DFT results

| Compound | Symmetry | Case | expt. | Functional | Remark | Result |
|---|---|---|---|---|---|---|
| BaCu3Si | R3m | - | - | PBEsol+SOC | - | density of states within about 0.2 eV of the Fermi level 0.314 states/eV per atom |
| Rh2ZnGe | Fm-3m | - | - | SOGGA | - | density of states within about 0.2 eV of the Fermi level 0.477 states/eV per atom; mean Fermi velocity 4.159 10⁵ m/s; Drude plasma energy (mean over directions) 5.199 eV; resistivity times mean free path, ρλ (mean over directions) 13.45 10⁻¹⁶ Ω m² |
| LaHfNi2Ge2 | P-3m1 | - | - | DFT (LDA) | - | density of states within about 0.2 eV of the Fermi level 0.562 states/eV per atom |
| Ru2AlSi | Fm-3m | +0.5% uniaxial strain along [110] | - | DFT (r2SCAN) | - | density of states within about 0.2 eV of the Fermi level 0.391 states/eV per atom; mean Fermi velocity 6.652 10⁵ m/s; energy relative to the unstrained cell 0.335 meV/atom; uniaxial stress, positive in tension 1.688 GPa |
| AuSn2 | R-3m | under +0.75% shear between [11-20] and [0001] | - | hybrid DFT (HSE06) | - | density of states within about 0.2 eV of the Fermi level 0.479 states/eV per atom; mean Fermi velocity 10.51 10⁵ m/s |
| BaSrCu3O5 | Amm2 | under biaxial strain of -3% in the (001) plane | - | r²SCAN+rVV10 | - | density of states within about 0.2 eV of the Fermi level 0.238 states/eV per atom; energy relative to the unstrained cell 12.48 meV/atom; mean in-plane stress, positive in tension -1.383 GPa |
| MoW2N3 | R32 | - | - | DFT (r2SCAN) | - | density of states within about 0.2 eV of the Fermi level 0.489 states/eV per atom |
| Sr2TiAlO6 | Fm-3m | - | - | TM | - | density of states within about 0.2 eV of the Fermi level 0.436 states/eV per atom |
| IrRh7 | Fm-3m | - | - | r²SCAN+rVV10 | - | density of states within about 0.2 eV of the Fermi level 1.244 states/eV per atom |
| Gd2Ni2Si5Ge | Amm2 | - | - | DFT (r2SCAN) | - | density of states within about 0.2 eV of the Fermi level 0.266 states/eV per atom; spin polarisation near the Fermi level 6.75 %; shear modulus (Hill average) 66.75 GPa; Young's modulus (Hill average) 168.4 GPa; largest spin moment on one atom 7.074 μB; Poisson's ratio (Hill average) 0.261 |
| AuGeAs2 | C2/m | under biaxial strain of +1.5% in the (010) plane | - | DFT-PBEsol | - | density of states within about 0.2 eV of the Fermi level 0.356 states/eV per atom; mean Fermi velocity 8.914 10⁵ m/s; energy relative to the unstrained cell 3.560 meV/atom; mean in-plane stress, positive in tension 1.881 GPa |
| AgLaZnIn2 | I4mm | - | - | AM05 | - | density of states within about 0.2 eV of the Fermi level 0.517 states/eV per atom |
| 1T-platinum(IV) selenide | - | under +0.75% shear between [11-20] and [0001] | - | r²SCAN+SOC | - | density of states within about 0.2 eV of the Fermi level 0.143 states/eV per atom |
| SrPtAs | P6_3/mmc | - | - | DFT (r2SCAN) | - | density of states within about 0.2 eV of the Fermi level 0.598 states/eV per atom; Drude plasma energy (mean over directions) 4.786 eV; Drude plasma energy (in the basal plane) 5.780 eV; Drude plasma energy (along c) 1.373 eV; resistivity times mean free path, ρλ (mean over directions) 15.20 10⁻¹⁶ Ω m²; resistivity times mean free path, ρλ (in the basal plane) 10.70 10⁻¹⁶ Ω m² |
| PdAuNiSn2 | P3m1 | - | - | LDA (VWN) | - | density of states within about 0.2 eV of the Fermi level 0.417 states/eV per atom |
| LaBr2 (lanthanum(II) bromide) | R3m | - | - | r²SCAN+D3(BJ) | doubtful: the average over energy may be far from the value at the Fermi level itself, and can even change the other way | density of states within about 0.2 eV of the Fermi level 1.488 states/eV per atom |
| Sr2Ca | R-3m | - | - | DFT (r2SCAN) | - | density of states within about 0.2 eV of the Fermi level 1.347 states/eV per atom; mean Fermi velocity 3.181 10⁵ m/s; Drude plasma energy (mean over directions) 3.323 eV; Drude plasma energy (in the basal plane) 3.191 eV; Drude plasma energy (along c) 3.572 eV; resistivity times mean free path, ρλ (mean over directions) 18.05 10⁻¹⁶ Ω m² |
| Ta2Si3C4Ge | I-4m2 | under biaxial strain of -3% in the (110) plane | - | MS-PBEl | - | density of states within about 0.2 eV of the Fermi level 0.525 states/eV per atom; mean in-plane stress, positive in tension -7.289 GPa |
| Zr2PdPt3Al2 | P3m1 | constrained to the Zr2PdNi3Al2 lattice | - | r²SCAN+SOC | - | density of states within about 0.2 eV of the Fermi level 0.485 states/eV per atom |
| ordered Zr0.5Ti0.5N | P-6m2 | - | - | r²SCAN+D3(BJ)-ATM | - | density of states within about 0.2 eV of the Fermi level 0.277 states/eV per atom; mean Fermi velocity 4.210 10⁵ m/s; Drude plasma energy (mean over directions) 4.389 eV; Drude plasma energy (in the basal plane) 3.407 eV; Drude plasma energy (along c) 5.879 eV; resistivity times mean free path, ρλ (mean over directions) 14.50 10⁻¹⁶ Ω m² |
| Y2Co3Al | R-3m | - | - | TPSS | - | density of states within about 0.2 eV of the Fermi level 0.926 states/eV per atom |
| Sn2PbSi | I-42d | uniaxial [110] strain of +2%, laterally clamped | - | DFT (r2SCAN) | - | density of states within about 0.2 eV of the Fermi level 0.054 states/eV per atom; energy relative to the unstrained cell 3.294 meV/atom; uniaxial stress, positive in tension 1.604 GPa |
| ordered Hf0.5Ti0.5Mo | P4/mmm | - | - | TPSS | - | density of states within about 0.2 eV of the Fermi level 1.665 states/eV per atom; mean Fermi velocity 3.782 10⁵ m/s |
| MoAs2 (molybdenum diarsenide) | C2/m | under biaxial strain of +0.8% in the (001) plane | - | SCAN+rVV10 | - | density of states within about 0.2 eV of the Fermi level 0.346 states/eV per atom |
| Au2AgNiIn2 | C2 | under biaxial strain of +1% in the (010) plane | - | DFT (LDA) | - | density of states within about 0.2 eV of the Fermi level 0.439 states/eV per atom |
| delta′-niobium(III) nitride | - | - | - | LDA (VWN) | - | density of states within about 0.2 eV of the Fermi level 0.211 states/eV per atom; mean Fermi velocity 4.440 10⁵ m/s |
| Ba2PtSi | R3m | - | - | hybrid DFT (HSE06) | - | density of states within about 0.2 eV of the Fermi level 0.480 states/eV per atom; mean Fermi velocity 3.678 10⁵ m/s |
| Co4HfNbSi4 | Cmmm | - | - | hybrid DFT (HSE06) | - | density of states within about 0.2 eV of the Fermi level 0.300 states/eV per atom |
| HfPt3Zr4N2 | Fmmm | - | - | DFT (LDA) | - | density of states within about 0.2 eV of the Fermi level 0.835 states/eV per atom |
| Heusler-type trimanganese silicide | - | - | ordered moment 1.72 μB (single crystal, for Mn, single-crystal neutron diffraction) | hybrid DFT (HSE06) | - | density of states within about 0.2 eV of the Fermi level 0.296 states/eV per atom; spin polarisation near the Fermi level -100 %; largest spin moment on one atom 1.335 μB |
| TiSb2 | P4/nmm | - | - | HISS | - | density of states within about 0.2 eV of the Fermi level 0.336 states/eV per atom |
| Co2PtAl3 | P4/mmm | - | - | DFT (r2SCAN) | - | density of states within about 0.2 eV of the Fermi level 0.272 states/eV per atom |